With PBEsol, we obtain for Re3MoS4Te4 in R3m a formation energy per atom of -0.50 eV atom⁻¹.
With r²SCAN, we obtain for Al5N2PAs2 in R3m (R3m ordered phase, 10% dissimilar pairs) an E − E(R3m order, 20% unlike pairs) of -0.880 meV per atom.
Calculations on HfZrTi2O8 in Cm ((001)-plane biaxial strain: -2.4%) with PBEsol yield a V/N of 12.5 A^3/atom.
In the lab, unstrained Pb4Ga4GeS12 (P-421c) shows a band gap of 2.35 eV (optical spectrum). Calculations on Pb4Ga4GeS12 in P-42_1c ((001)-plane biaxial strain: +1.2%) with HSE06 yield a computed minimum direct band gap of 3.367 eV, an elastic strain energy of 1.257 meV per atom and an average of the two in-plane principal stresses (tension taken as positive) of 0.671 GPa.
With PET-OMat-S (machine-learned potential), we obtain for TiReAs2 in Pmc2_1 (remark: without LO-TO splitting) a highest phonon wavenumber at q = 0 (without LO–TO splitting) of 325 cm⁻¹.
Calculations on IrNiCuAl in Pmmm with optPBE-vdW (remark: without LO-TO splitting) yield a highest phonon wavenumber at q = 0 (without LO–TO splitting) of 303 cm⁻¹.
With PBEsol, we obtain for VIn3O6 in R3 (spins alternating (10-11) planes) a V/N of 12.0 A^3/atom.
With r²SCAN, we obtain for Hf3CdHg2Ga6 in C2/m (under an applied pressure of 6 GPa) an electronic DOS in a window of about ±0.4 eV centered on the Fermi energy of 0.285 states/eV per atom.
With HSE06, we obtain for BaNa2GeSSe3 in Cm a computed minimum direct band gap of 2.799 eV and an orientationally averaged effective hole mass (harmonic average) of 0.984 m_e.
Calculations on NaPuCO5 in P6_3/mmc with r²SCAN (remark: doubtful) yield a conduction-band effective mass of 4.87 m_e.
With PBEsol, we obtain for GaAl5P4As2 in Cm ((001)-plane biaxial strain: -1%) a conduction-band effective mass of 0.40 m_e.
With rev-vdW-DF2, we obtain for Hf3STe5 in P3m1 a lattice constant a of 3.866 Å, a unit-cell parameter c of 19.83 Å, a crystallographic density D_x of 7.800 g/cm3 and an average nearest-neighbor distance ⟨d_NN⟩ of 2.808 Å.
In the lab, NiTiO3 (R-3) at ambient pressure shows a volume of 10.08 Å³/atom (diffraction). With HSE06, we obtain for ilmenite NiTiO3 in R-3 (under an applied pressure of 4 GPa) a V/N of 9.9 A^3/atom.
With r²SCAN, we obtain for RbRhS2 in R3m (keeping the CsRhS2 lattice) a compression modulus of 52 GPa.
With HSE06, we obtain for ZrAg3S4 in P-43m a computed electronic band gap of 0.00 eV.
With LDA, we obtain for MgMn2B2 in I4/mmm a magnetic moment of 0.15 μB per atom.
Calculations on ordered NiS0.5Se0.5 in P4_2/mcm with SCAN yield a computed electronic band gap of 0.00 eV.
Calculations on Sb4N6Se in Pnnm with LAK yield an orientationally averaged effective hole mass (harmonic average) of 1.958 m_e.
With PBEsol, we obtain for CsRb3Gd4S8 in R-3m (keeping the CsRb3Gd4Se8 lattice) a Hill shear modulus of 19.30 GPa, a modulus of elasticity (Hill average) of 46.26 GPa, an elastic stiffness constant C11 of 61.57 GPa, an elastic stiffness constant C12 of 12.51 GPa, an elastic stiffness constant C13 of 7.77 GPa and an elastic stiffness constant C33 of 52.07 GPa.
Calculations on Ga5Al3As8 in Amm2 with HSE06 yield a computed minimum direct band gap of 1.863 eV.
Calculations on FeO4 in I-42m with sX-LDA yield a computed electronic band gap of 1.16 eV.
Calculations on HfZr2S5Te in P1 with CHGNet 0.3.0+D3(BJ) (machine-learned potential) yield a V/N of 23.5 A^3/atom.
Calculations on D0a MoNi3 ((001)-plane biaxial strain: +1.6%) with LDA yield a computed electronic band gap of 0.00 eV.
Calculations on CmS2 in P21/m (-1.6% uniaxial strain along [001]) with PBEsol+SOC yield a magnetic moment of 0.00 μB per atom.